First-principles data

- strontium lithium copper oxide (SrLiCuO<sub>2</sub>) (space group P-4m2): GW (G0W0@r2SCAN) computed energy band gap 2.92 eV
- SrHOBr (space group P6<sub>3</sub>mc): HISS computed energy band gap 6.31 eV
- calcium vanadium oxide (Ca<sub>2</sub>V<sub>2</sub>O<sub>7</sub>) (space group C2/m), (110) face, 11.2 Å thin film: GW (G0W0@PBE) computed energy band gap 6.62 eV; vs experiment: bulk Ca2V2O7 (P-1): band gap = 2.67 eV (powder, UV-visible absorption edge)
- AgCuAl2S4 (space group I-42m), (100) surface, 10.6 Å film: DFT-PBEsol computed energy band gap 0.74 eV
- MgScNiCu (space group F-43m): DFT (LDA) computed energy band gap 0.00 eV
- intermetallic W<sub>3</sub>MoCr<sub>2</sub> (space group P4/mmm): HSE12+SOC computed energy band gap 0.00 eV
- cesium calcium fluoride (Cs<sub>2</sub>CaF<sub>4</sub>) (space group I4/mmm), (001) face, 22.1 Å thin film: hybrid DFT (HSE06) computed energy band gap 6.89 eV
- Y<sub>8</sub>C<sub>2</sub>SeS<sub>3</sub> (space group C2/m): OFR2 computed energy band gap 0.00 eV
- intermetallic AuAg<sub>4</sub>(110) surface (space group I4/mmm), 6.1 Å thin film: hybrid DFT (HSE06) computed energy band gap 0.00 eV
- dittmarite-type KH2NiPO5(1 0 0) slab, 8.3 Å thick: HISS computed energy band gap 5.44 eV
- zirconium tantalum sulfide (Zr<sub>3</sub>TaS<sub>8</sub>) (space group R-3m), nanosheet, 1L: HSE06+D3(BJ) computed energy band gap 0.00 eV
- Hg<sub>2</sub>CdAg<sub>3</sub>P<sub>3</sub>S<sub>12</sub> (space group C2): hybrid DFT (HSE06) computed energy band gap 2.62 eV